Calculated properties

| compound | space group | case | theory | remark | result | experiment |
|---|---|---|---|---|---|---|
| rhombohedral BaLaBiZrO₆ | R3, no. 146 | - | DFT (PBEsol) | - | formation energy -2.81 eV/atom | - |
| orthorhombic MoPSb | Cmc2₁, no. 36 | -0.8% biaxial strain in the (100) plane | DFT (r2SCAN) | - | longest distance from Sb to its first shell of neighbours 2.785 Å; strain normal to the (100) plane 0.562 % | - |
| orthorhombic Au₄InGaAl₂S₈ | Amm2, no. 38 | - | mBJ | - | onset of strong absorption (10 per μm) 2.956 eV; reflectance at 589 nm 21.67 %; refractive index at 589 nm 2.730; extinction coefficient at 589 nm 0.166; refractive index at 193 nm 2.402; extinction coefficient at 193 nm 1.567 | - |
| monoclinic Se₂S | P2₁, no. 4 | -2.4% biaxial strain in the (001) plane | rev-vdW-DF2 | doubtful: it relaxed to a cell whose proportions differ from the given one's by over 8% | electron effective mass 0.33 m_e | - |
| hexagonal YNiIn | P6₃/mmc, no. 194 | - | MS0 | doubtful: it includes the strain energy of another functional's geometry | formation energy -0.46 eV/atom | - |
| cubic CoIrAl | F4̄3m, no. 216 | spins parallel | rVV10 | - | density of states within about 0.4 eV of the Fermi level 0.822 states/eV per atom; spin polarisation near the Fermi level -59.71 %; largest spin moment on one atom 1.792 μB | - |
| chalcopyrite silver indium sulfide | I4̄2d, no. 122 | -1.5% uniaxial strain along [110] | DFT-LDA | - | theoretical smallest direct gap 0.241 eV | unstrained AgInS2 (chalcopyrite, I-42d): band gap = 1.88 eV (300 K, direct) |
| trigonal Hf₂CN₄ | P3̄m1, no. 164 | +3% biaxial strain in the (0001) plane | DFT-LDA | - | electron effective mass 1.12 m_e | - |
| cubic VMo₃ | Fm3̄m, no. 225 | at 7.5 GPa | hybrid DFT (HSE06) | - | density of states within about 0.2 eV of the Fermi level 0.398 states/eV per atom; mean Fermi velocity 7.921 10⁵ m/s | - |
| monoclinic Sc₄AsTeSeS | P2/m, no. 10 | - | DFT-LDA | - | volume 19.5 Å³/atom | - |
| trigonal SiSn | P3̄m1, no. 164 | +2% uniaxial strain along [11-20] | SG4 | - | energy relative to the unstrained cell 3.102 meV/atom; uniaxial stress, positive in tension 1.791 GPa | - |
| Heusler TiFe₂Ga | - | +1.5% biaxial strain in the (001) plane, other dimensions held | DFT (r2SCAN) | doubtful | mean Fermi velocity 2.410 10⁵ m/s; spin polarisation near the Fermi level -53.50 %; largest spin moment on one atom 2.237 μB; energy relative to the unstrained cell 14.97 meV/atom; mean in-plane stress, positive in tension -8.421 GPa | - |
| Sr3AsClBr2 | P4/mmm | +1% biaxial strain in the (001) plane, other dimensions held | LC-ωPBE | - | theoretical smallest direct gap 7.128 eV | - |
| tetragonal TiRhCoTl | I4̄m2, no. 119 | on the lattice of TiRhCoCd | EV93 | - | density of states within about 0.2 eV of the Fermi level 0.425 states/eV per atom; mean Fermi velocity 3.547 10⁵ m/s; spin polarisation near the Fermi level 76.11 %; largest spin moment on one atom 1.040 μB | - |
| tetragonal Cd₄GeSTe₄ | I4mm, no. 107 | - | DFT (PBEsol) | - | formation energy -0.26 eV/atom | - |
| cubic gadolinium orthogallate (GdGaO₃) | Pm3̄m, no. 221 | - | MACE-MPA-0 (machine-learned potential) | - | volume 11.5 Å³/atom | - |
| Mo2N | I41/amd | +1.6% uniaxial strain along [110] | DFT-LDA | - | density of states within about 0.2 eV of the Fermi level 0.709 states/eV per atom | - |
| VAl2 | I4/mmm | - | r2SCAN+SOC | not the ground state | magnetic moment 0.33 μB/atom | - |
| tetragonal TlMnOSe | P4/nmm, no. 129 | - | PBEsol+DMFT | - | largest lasting moment of a d shell in the paramagnet 4.585 μB; largest instantaneous moment of a d shell 4.637 μB | - |
| tetragonal Y₂SeO₆ | I4̄2m, no. 121 | - | evGW@r2SCAN | - | theoretical smallest direct gap 7.542 eV | - |
| orthorhombic Ru₂Pt₃Ag₃ | Pmm2, no. 25 | - | HSE12 | - | theoretical band gap 0.00 eV | - |
| monoclinic C₈H₁₀N₂O₃ | Cc, no. 9 | at 4 GPa | PET-OMat-S+D3(BJ) (machine-learned potential) | - | volume 7.8 Å³/atom | C8H10N2O3 (Cc) at ambient pressure: volume = 10.17 Å³/atom (223 K, diffraction) |
| Sn2Si4C5Ge | Pmm2 | at 10 GPa | DFT (PBEsol) | - | volume 12.5 Å³/atom | - |
| tetragonal CoPt₄ | I4/mmm, no. 139 | - | r2SCAN-L | - | magnetic moment 0.62 μB/atom | - |
| chromium gallium carbide MAX phase | - | -2% biaxial strain in the (0001) plane | optPBE-vdW | - | density of states within about 0.2 eV of the Fermi level 0.819 states/eV per atom; energy relative to the unstrained cell 8.628 meV/atom; mean in-plane stress, positive in tension -6.501 GPa | - |
| triclinic C₇H₃ClN₂O₂ | P1̄, no. 2 | +2.25% biaxial strain in the (001) plane | rVV10 | doubtful | electron effective mass 6.94 m_e | - |
| cubic LiNbOsSn | F4̄3m, no. 216 | - | MS0 | - | formation energy -0.39 eV/atom | - |
| orthorhombic lanthanum oxide (La₂O₃) | Pnma, no. 62 | -1% biaxial strain in the (100) plane | DFT (PBEsol) | - | hole mass (harmonic mean over directions) 2.280 m_e; energy relative to the unstrained cell 2.005 meV/atom; mean in-plane stress, positive in tension -1.972 GPa | - |
| cubic tantalum (Ta) | Fm3̄m, no. 225 | - | TPSS | doubtful: it includes the strain energy of another functional's geometry | energy relative to the Pm-3n structure 219.8 meV/atom | - |
| rhombohedral TiSn₃S₆Se₂ | R3̄m, no. 166 | - | TASK | - | electron effective mass 0.54 m_e | - |
| orthorhombic cesium lead iodide (CsPbI₃) | Cmcm, no. 63 | - | LAK | - | volume 48.2 Å³/atom | CsPbI3 (Pnma): volume = 47.46 Å³/atom (295 K, diffraction) |
| orthorhombic K₂Cu₂STe | Amm2, no. 38 | on the lattice of Rb2Cu2STe | hybrid DFT (HSE06) | doubtful | hole mass (harmonic mean over directions) 0.872 m_e | - |